Compound; Space group; experimental value; Functional; Mean atomic volume [Å^3/atom]
Ni5Cu2Au2; Immm; -; MACE-MPA-0 (machine-learned potential); 13
Sr2ZnPBi; Cmc21; -; SevenNet-l3i5 (machine-learned potential); 29
Ti2Au2AlGa3; Fmmm; -; r²SCAN; 16
Ta3WN4; C2; -; r²SCAN; 11
HfZr5AlAs2; Amm2; -; r²SCAN; 20
Hf7Ti5N16; Pm; -; GGA-PBEsol; 11
Ba2Cu3AgO4; C2/m; -; r²SCAN; 17
HfTiAs; I4/mmm; -; SCAN+rVV10; 17
clinopyroxene CaZnGe2O6; C2/c; volume 12.01 Å³/atom (298 K, diffraction); r²SCAN; 12
YScCu2Ga2; P-3m1; -; PET-MAD-S 1.6 (machine-learned potential); 18
TiTaAlN; P-6m2; -; MACE-MPA-0 (machine-learned potential); 13
ZrS; I41md; ZrS (P4/nmm): volume 19.88 Å³/atom (diffraction); SevenNet-0+D3(BJ) (machine-learned potential); 18